Hf1 N1 Ta1 (space group Pmn2_1, #31) (Pmn21-ordered, unlike-pair fraction 42%) was studied in DFT (LDA), where its electronic density of states near the Fermi level (within about 0.4 eV) equals 0.397 states/eV per atom.
S1 Se1 Zn2 (space group P3m1, #156) was studied in DFT-PBE, where its lowest ω_opt(Γ) (< 0 if imaginary) equals 60.75 cm-1.
Within MS2, O12 Re1 W3 (space group Cm, #8) (external pressure of 5 GPa) is found to have a volume of 13.5 A^3/atom.
PbSi11 (space group P3m1) was studied in GFN1-xTB (tight binding), where its elastic tensor component C33 equals 133.4 GPa and its elastic tensor component C44 equals 27.88 GPa.
Within DFT-PBEsol, Al3 Ga1 O6 (space group R-3, #148) (+2% (0001) biaxial strain) is found to have a lattice parameter a of 4.945 Å, a c of 13.77 Å, a crystallographic density Dx of 4.215 g/cc, an average nearest-neighbour interatomic distance of 1.888 Å, a shortest Al–X distance (X in the first shell) of 1.865 Å and a longest Al–X distance (X = first-shell neighbor) of 2.027 Å.
Within MACE-MPA-0 (machine-learned potential), CdCoO2 (space group R-3m) (-3.6% biaxial strain in the (11-20) plane, other dimensions held) is found to have an energy difference ΔE with respect to the unstrained lattice of 36.52 meV/atom and an average of the two in-plane principal stresses (tension taken as positive) of -14.64 GPa.
cubic perovskite barium zirconate was studied in DFT-PBE (remark: without LO-TO splitting), where its ω_max(Γ) equals 476 cm-1. As measured, it has a highest zone-centre phonon of 516 cm⁻¹ (cubic perovskite, single crystal, infrared reflectivity with Kramers-Kronig analysis).
Hf2 O9 Pb3 Zr1 (space group P4mm, #99) was studied in DFT-HSE06, where its theoretical Eg equals 3.30 eV.
Within DFT-PBE, HfGeO4 (space group P21/m) (remark: doubtful) is found to have a hole effective mass mh* harmonically averaged over directions of 3.106 mₑ.
zinc oxide (space group Cmc2_1, #36) was studied in PET-OMat-S (machine-learned potential), where its volume equals 12.4 A^3/atom. Experimentally, ZnO (P63mc) has a volume of 11.90 Å³/atom (298 K, diffraction).
Within DFT (LDA), anhydrite (calcium sulfate) (space group Cmcm, #63) is found to have an E_f of -2.54 eV atom⁻¹. When it is measured, the formation enthalpy is -2.4772 eV/atom (orthorhombic, 298 K).
Within SevenNet-0 (machine-learned potential), Al2 Fe1 La3 O9 (space group P4/mmm, #123) (-1% (110) biaxial strain) is found to have a volume of 11.3 A^3/atom.